Simulation summary

Zr2RhIrSn2 in P-4m2 was studied in r²SCAN, where its volume equals 21.3 Å³ per atom.
Within PBEsol+DMFT at 600 K, Sr3Fe2O5Br2 in I4/mmm is found to have a magnetic ions' share of the states at the poorer edge of that gap of 43 %.
Cs2AgFeCl6 in Fm-3m (element: Fe) was studied in PBEsol+U+V, where its mean U by linear response equals 5.54 eV and its mean V to the ligands by linear response equals 0.37 eV.
Within r²SCAN, Hf3Te2S2Br4 in P2/m is found to have an energy of formation of -1.47 eV per atom.
Sr2Zn2HfN4 in R-3m was studied in HSE06, where its calculated band gap equals 1.67 eV.
CsSrBr2Cl in P4_2/mcm was studied in r²SCAN+rVV10, where its density equals 3.64 g/cm³ and its cohesive energy equals 3.81 eV/atom.
Within PBE, NaMnAs in P4/nmm is found to have a net moment of 0.00 μB per atom.
Within r²SCAN, Bi2HgF8 in C2/m is found to have a volume of 13.8 Å³ per atom.
Within r²SCAN, Cs2ScAlS4 in C2/c (gap: HSE06, wavelength: 589, thickness: 500) is found to have a calculated Kane energy of the transition across the least direct gap of 0.01 eV.
Within r²SCAN+U, Ra2CrF6 in I4/mmm is found to have a density of 6.94 g/cm³.
C10S4Cl4 in P-1 was studied in HSE06, where its calculated least direct gap equals 2.41 eV.
Within r²SCAN, Ce2W9O27 in Pmmm (remark: the magnetic order is undecided) is found to have a largest atomic moment of 0.91 μB, a magnetisation of 0.00 T, a size of the spin polarisation at Fermi level of 0.0 % and a lead of parallel spins over the best other order of -0.7 meV per magnetic atom.
Within PBE, Y3Ir2Pt2Ga4 in Immm is found to have a calculated band gap of 0.00 eV.
Within PBE, Ti2NiCu in P2_1/m is found to have a net moment of 0.00 μB per atom.
AlCr2O5 in C2/c was studied in PBE, where its largest atomic moment equals 1.95 μB, its magnetisation equals 0.00 T and its lead of parallel spins over the best other order equals -1 meV per magnetic atom.
MgNi(CO3)2 in R-3 was studied in r²SCAN, where its volume equals 9.1 Å³ per atom.
Within HSE06, Pb3InTe4 in Fm-3m is found to have a calculated least direct gap of 0.48 eV.
Within r²SCAN+rVV10, monoclinic K2TeBr6 in P2_1/c is found to have a volume of 33.0 Å³ per atom. In experiments on it, the volume is 33.61 Å³/atom (diffraction).
Within PBE, Rb2NaMoF6 in Fm-3m is found to have a calculated least direct gap of 2.21 eV.
CsBF4 in P4/nmm was studied in HSE06, where its energy of formation equals -3.16 eV per atom. As measured, CsBF4 (Pnma) has a formation enthalpy of -1888 kJ/mol, or -3.261 eV/atom (298.15 K, National Bureau of Standards critical evaluation of thermochemical measurements).
NbO in P6_3/mmc was studied in PBE, where its net moment equals 0.00 μB per atom.
Within HSE06, Ge2Si7Cl in R-3m is found to have a calculated least direct gap of 1.66 eV.
CsN5 in Cm was studied in HSE06, where its energy of formation equals 0.04 eV per atom.
NaTi2O4 in P1 was studied in r²SCAN+U, where its energy of formation equals -2.97 eV per atom.